Simulation summary

Compound & Space group & Method & Volume [Å³ per atom] & lab value \\
\hline
rock salt GaN & - & MS2 & 9.3 & GaN (P63mc): volume = 11.52 Å³/atom (diffraction) \\
HfMoN2 & P-6m2, no. 187 & GGA-PBE & 12.7 & - \\